KNp2I6 (P-31m) | r2SCAN+rVV10 | average volume per atom: 45.7 A^3/atom
A15 Nb3Pb | r²SCAN | average volume per atom: 19.2 A^3/atom [lab value: volume = 18.30 Å³/atom (diffraction)]
ZrCo2Pt (P4/mmm) | r²SCAN | average volume per atom: 14.3 A^3/atom
Au4MgSc5 (P4/mmm, no. 123) | r²SCAN | average volume per atom: 20.1 A^3/atom
CaGaPt2Zn (I-4m2, no. 119) | r²SCAN | average volume per atom: 18.7 A^3/atom
K2Cd2SeS2 (C2/m) | r2SCAN+rVV10 | average volume per atom: 28.4 A^3/atom
Au7MgSr2 (P-4m2, no. 115) | r²SCAN | average volume per atom: 22.5 A^3/atom
Ga2La4N (C2/m, no. 12) | r²SCAN | average volume per atom: 26.6 A^3/atom